Mg2SnS2Te (P3m1); HSE03; theoretical bandgap 0.80 eV
SrCu3Sn4O12 (Im-3); PBEsol+DMFT; theoretical bandgap 2.78 eV
Co6 Ir1 Ni5 (Cmmm); HSE12; theoretical bandgap 0.00 eV
PdCu2F5 (C2/m); DFT-PBEsol; theoretical bandgap 0.00 eV
Nb3MoCu2Al6 (P3m1); DFT-PBEsol; theoretical bandgap 0.00 eV
Sr2Zn4Ga3Sn (P-4m2), at 2 GPa; TPSS; theoretical bandgap 0.00 eV
Ge1 O6 Si2 (C222), (001) plane strained biaxially by +1.6%; HSE06@PBE; theoretical bandgap 6.59 eV
LaAgTiO4 (P4/nmm); B1WC; theoretical bandgap 2.82 eV
As1 O2 Ti3 (P-3m1), in the Ti3PO2 lattice; WC; theoretical bandgap 0.00 eV
C6H4N2S4 (P2_1/c); rVV10 (remark: doubtful: the gap is so narrow that the bands may be crossed or inverted); theoretical bandgap 0.09 eV
B4 Ni2 Ti1 (Immm); DFT-PBEsol; theoretical bandgap 0.00 eV
Al1 In3 P2 Sb2 (Fmm2); HSEsol; theoretical bandgap 0.62 eV
Al8 As1 P7 (Fmm2); DFT-HSE06; theoretical bandgap 2.18 eV
C2HBr5 (Pnma), under 1.5 GPa; PBE0-1/3+SOC; theoretical bandgap 5.45 eV
C9H9NO2 (P-1), (001) plane strained biaxially by -1.2%; HSE06+D3; theoretical bandgap 4.07 eV
Rh1 V1 (Pmma), in the NbRh lattice; DFT-HSE06; theoretical bandgap 0.00 eV
Hf1 S6 Sn1 Ti1 (R-3), +2.25% uniaxial deformation along [11-20], cell otherwise fixed; HSE06+D3; theoretical bandgap 1.01 eV
C8H9NTe (P-1); evGW0@r2SCAN; theoretical bandgap 3.95 eV
C16H28CuN2O2 (C2/c); CAM-B3LYP (remark: doubtful: the cells may be in different spin or electronic states, so their differences needn't come from the stated change); theoretical bandgap 5.89 eV
alpha-Fe2O3 (R-3c), at 10 GPa; r2SCAN+rVV10 (remark: doubtful: the result may owe much to the strain of another method's geometry); theoretical bandgap 0.00 eV; vs observed: Fe2O3 (hematite, R-3c) at ambient pressure: band gap = 2.2 eV (direct)
Cu1 F1 Se1 Sr1 (P4/nmm), (001) plane strained biaxially by -0.75%; DFT-r2SCAN; theoretical bandgap 1.79 eV; vs observed: Cu1 F1 Se1 Sr1 (P4/nmm): band gap = 2.8 eV (film, UV-vis-NIR optical transmission)
D019 WIr3, (11-20) plane strained biaxially by +1.6%; DFT-HSE06; theoretical bandgap 0.00 eV
K2 O7 Sr1 Ta2 (I4/mmm); DD-RSH-CAM; theoretical bandgap 5.18 eV; vs observed: band gap = 3.8 eV (powder, diffuse reflectance)
C18H12N2O2 (C2); HSE06+D3(BJ); theoretical bandgap 3.68 eV